DFT results

Ga2InSe2Te, 2D sheet, uniaxial strain εyy = +1%, y in-plane and ⊥ shortest lattice vector by DFT (r2SCAN) (remark: doubtful) -> electron affinity χ 3.91 eV
monoclinic H3PSe4 (No. 8) by r2SCANh -> computed bandgap energy 2.78 eV
ScTlSe2O8 (P-3m1) by hybrid DFT (HSE06) -> conduction-band effective mass 0.60 m_0
tetragonal AlO2SY (No. 99), under biaxial strain of -2.4% in the (001) plane by DFT (PBEsol) -> E_onset (α = 10 μm⁻¹) 4.252 eV, 589 nm reflectivity 16.09 %, refractive index n (λ = 589 nm) 2.339, extinction coefficient κ (λ = 589 nm) 0.000, refractive index n (λ = 193 nm) 2.491, extinction coefficient κ (λ = 193 nm) 1.190
orthorhombic F (No. 69), pressure: 6 GPa by r2SCAN+D3(BJ) -> volume 10.6 Å^3/atom
Zn3SSe2 (P3m1) by DFT (PBEsol) -> heat of formation -0.70 eV atom⁻¹
monoclinic ordered ReSi0.5Ge0.5 (No. 4) by hybrid DFT (HSE06) -> heat of formation -0.12 eV atom⁻¹
orthorhombic AgMnTe2Tl (No. 22) by GW (G0W0@r2SCAN) -> computed bandgap energy 1.42 eV
cubic Ru2Si (No. 225) by RPA@PBEsol (remark: doubtful: it includes the strain energy of another functional's geometry) -> heat of formation -0.02 eV atom⁻¹
orthorhombic N (No. 20), pressure: 0.5 GPa by rev-vdW-DF2 -> E_onset (α = 10 μm⁻¹) 7.897 eV, 589 nm reflectivity 3.606 %, refractive index n (λ = 589 nm) 1.469, extinction coefficient κ (λ = 589 nm) 0.000, refractive index n (λ = 193 nm) 1.675, extinction coefficient κ (λ = 193 nm) 0.000; vs measured: N2 (solid) at ambient pressure: refractive index 1.22 (4 K)
thortveitite (Sc2Si2O7) (C2/m), at 7.5 GPa by DFT (PBEsol) -> mh* (harmonic average over directions) 2.677 m_0
tetragonal BaFe4P4Y (No. 123), pressure: 3 GPa by DFT (r2SCAN) -> density of states within about 0.2 eV of the Fermi energy 0.547 states/eV per atom, G_VRH 91.08 GPa, VRH Young's modulus 222.2 GPa, C11 305.2 GPa, C12 87.45 GPa, C13 77.35 GPa
rhombohedral CoFe3Si4 (No. 146) by optB88-vdW -> magnetic moment 0.15 μB/atom
monoclinic BaCa5O6 (No. 12), +3% biaxial strain in (001), no Poisson relaxation by DFT (PBEsol) (remark: doubtful) -> conduction-band effective mass 0.56 m_0
C30H12O4 (P-1), at 6 GPa by HSE06+D3(BJ) -> computed smallest valence-to-conduction band gap at the same k-point 1.674 eV; vs measured: C30H12O4 (P-1): optical gap 2.2 eV (film, UV-vis absorption onset)
tetragonal CoGa5Zr (No. 123), lattice parameters set to LuCoGa5 values by DFT (LDA) -> density of states within about 0.2 eV of the Fermi energy 0.405 states/eV per atom
rhombohedral Ge5Te6 (No. 166), under biaxial strain of +1% in the (0001) plane by optB88-vdW -> computed bandgap energy 0.00 eV
orthorhombic SiTi3 (No. 63) by BEEF-vdW -> computed bandgap energy 0.00 eV
orthorhombic PtRuTa2 (No. 65) by r2SCAN-L -> density of states within about 0.2 eV of the Fermi energy 0.537 states/eV per atom
orthorhombic AuSn2Sr (No. 63), -1% uniaxial strain parallel to [100] by DFT (PBEsol) -> volume 26.8 Å^3/atom
tetragonal CaLiSb2 (No. 139) by PET-OMAD-S (machine-learned potential) (remark: doubtful: it relaxed to a cell whose proportions differ from the given one's by over 8%) -> heat of formation -0.63 eV atom⁻¹
CBr2O4 (Pna21) by rVV10 -> heat of formation -0.51 eV atom⁻¹
orthorhombic Fe4MnPt3 (No. 47) by DFT (r2SCAN) -> volume 13.9 Å^3/atom
orthorhombic CMgSc3 (No. 65) by DFT (PBEsol) -> volume 19.3 Å^3/atom
cubic ordered Cd0.75Zn0.25Se (No. 215), lattice parameters set to Cd3ZnS4 values by hybrid DFT (HSE06) -> conduction-band effective mass 0.13 m_0
K3AlP2 (C2/c) by DFT (PBEsol) -> conduction-band effective mass 0.31 m_0
trigonal F6PtTl2 (No. 164), +3% uniaxial strain parallel to [1-100] by r2SCANh -> computed bandgap energy 3.53 eV
orthorhombic Cu2Ni6Zn (No. 69) by DFT (r2SCAN) -> ρ_calc 9.185 g/cc, ⟨dNN⟩ 2.443 Å, lattice parameter along the a axis 3.527 Å, cell length b 10.56 Å, lattice constant c 10.57 Å, average nearest-neighbor distance at the 12-coordinate Ni site 2.481 Å
B2 CoTi (No. 221) by SCAN -> density of states within about 0.2 eV of the Fermi energy 0.541 states/eV per atom, Fermi-surface average of vF 4.453 10⁵ m/s, spin polarization near the Fermi level 57.52 %, maximum local spin moment 1.380 μB
monoclinic ordered GeSe0.75Te0.25 (No. 6) by optPBE-vdW -> heat of formation -0.20 eV atom⁻¹
RuPd8 (I4/mmm) by DFT (PBEsol) (remark: doubtful: two programs disagree under PBEsol) -> density of states within about 0.2 eV of the Fermi energy 1.558 states/eV per atom
Au6Pd2Sn3Sb (Pmm2) by DFT (PBEsol) -> ρ_calc 11.97 g/cc, ⟨dNN⟩ 2.802 Å, lattice parameter along the a axis 4.516 Å, cell length b 5.826 Å, lattice constant c 9.874 Å, average nearest-neighbor distance at the 10-coordinate Au site 2.851 Å